DFT results

Task: estimate the DFT-LDA result for L21 TiNi2Sn (under 2 GPa).
Answer: volume 13.2 Å^3/atom
Experiment gives TiNi2Sn (Fm-3m) at ambient pressure a volume of 14.11 Å³/atom (diffraction).

Task: estimate the r2SCAN meta-GGA result for RuTi2C2N (P-3m1).
Answer: formation energy from the elements -0.74 eV/atom

Task: estimate the rev-vdW-DF2 result for TiRh2In (Fm-3m).
Answer: mean density of states in a window of roughly ±0.2 eV centred on EF 0.916 states/eV per atom and ⟨vF⟩ 2.488 10⁵ m/s

Q: What does GGA-PBEsol give for NbP (niobium monophosphide) (I41md) (under 6 GPa)?
A: The cell length a is 3.296 Å, the unit cell dimension c is 11.12 Å, the density ρ is 6.811 g/cc, the mean nearest-neighbour distance is 2.494 Å, the distance from phosphorus to the closest atom in its first coordination shell is 2.494 Å and the maximum distance from P to its first-shell neighbors is 2.501 Å.
Experiment gives NbP (non-centrosymmetric tetragonal, I41md) at ambient pressure a = 3.335, c = 11.379 Å (300 K, powder XRD). Experiment gives NbP (tetragonal, I41md) at ambient pressure a density of 6.5 g/cm³ (298 K).

Q: What does GGA-PBE give for La3Zn2Ag (P-3m1) (remark: doubtful: it includes the strain energy of another functional's geometry)?
A: The formation energy from the elements is -0.22 eV/atom.

Task: estimate the GGA-PBE result for CsCl-type ruthenium monoaluminide (under 10 GPa) (remark: without LO-TO splitting).
Answer: highest optical phonon frequency at Γ 337 cm^-1

Task: estimate the DFT-LDA result for GaBAs2 (P-4m2) (+2% biaxial strain in the (001) plane).
Answer: calculated smallest valence-to-conduction band gap at the same k-point 0.584 eV

Q: What does GGA-PBEsol give for LiI (lithium iodide) (P63mc) ([11-20]–[0001] shear strain: +3%) (remark: without LO-TO splitting)?
A: The highest optical phonon frequency at Γ is 309 cm^-1.
As measured, LiI (Fm-3m) has a highest zone-centre phonon of 144 cm⁻¹ (film, far-infrared transmission).

Task: estimate the GGA-PBEsol result for C49 zirconium disilicide.
Answer: compression modulus 135 GPa

Task: estimate the HSE06@PBE result for AgHF2 (silver hydrogen difluoride) (R-3m) (in the NaHF2 lattice).
Answer: calculated bandgap 3.27 eV

Task: estimate the PBE+SOC result for NbGeSb (P4/nmm).
Answer: mean density of states in a window of roughly ±0.2 eV centred on EF 0.250 states/eV per atom

Task: estimate the GGA-PBEsol result for rock-salt strontium monoxide (-2% biaxial strain parallel to (001)).
Answer: strain energy Es 9.680 meV/atom and half-trace of the in-plane stress tensor (compression negative) -4.776 GPa

Q: What does DFT-LDA give for Hf3SiN4 (Pm-3m) (remark: doubtful: it includes the strain energy of another functional's geometry)?
A: The formation energy from the elements is -1.52 eV/atom.

Q: What does r2SCAN meta-GGA give for HfVMoC2 (R3m)?
A: The volume is 12.0 Å^3/atom.

Q: What does GGA-PBE give for rock-salt magnesium monosulfide?
A: The calculated smallest valence-to-conduction band gap at the same k-point is 3.607 eV.

Q: What does PET-OMAD-S (machine-learned potential) give for Ti3Sb (Pm-3n)?
A: The polycrystalline shear modulus in the Voigt-Reuss-Hill approximation is 36.01 GPa, the isotropic Young's modulus in the Voigt–Reuss–Hill (VRH) scheme is 97.48 GPa, the elastic tensor component C11 is 191.2 GPa, the elastic tensor component C12 is 70.57 GPa, the elastic tensor component C44 is 25.16 GPa and the Poisson's ratio (Hill) is 0.353.